{"formula": "HfPtCu", "sg": "Pnma", "xc": "r²SCAN", "volume per atom [Å³/atom]": 16.1}
{"formula": "luberoite (Pt₅Se₄)", "case": "spin-unpolarized", "xc": "r²SCAN+rVV10", "volume per atom [Å³/atom]": 20.1, "lab value": "Pt5Se4 (P21/c): volume 18.35 Å³/atom (diffraction)"}
{"formula": "calcium magnesium niobium oxide CaMgNb₂O₆", "sg": "P4₂/nmc", "xc": "r²SCAN", "formation energy from the elements [eV per atom]": -2.90}
{"formula": "Tl₂PoTe₃", "sg": "C2/m", "xc": "r²SCAN", "volume per atom [Å³/atom]": 36.2}
{"formula": "chromium iridium selenide Cr₂IrSe₅", "sg": "Pnma", "xc": "r²SCAN+rVV10", "volume per atom [Å³/atom]": 19.6}
{"formula": "WRu", "sg": "P-6m2", "xc": "r²SCAN", "mass density [g/cm^3]": 16.08, "E_coh [eV per atom]": 7.00, "density of states at the Fermi energy [per eV per atom]": 0.772}
{"formula": "copper cobalt selenide CuCo₂Se₃", "sg": "P3m1", "xc": "r²SCAN+rVV10", "formation energy from the elements [eV per atom]": -0.23}
{"formula": "nickel niobium oxide Ni₃NbO₆", "sg": "C2/c", "xc": "r²SCAN+U", "remark": "the magnetic order is undecided", "maximum local magnetic moment [μ_B]": 1.68, "saturation magnetization [T]": 0.11, "min(E_non-FM) − EFM [meV per magnetic atom]": -25}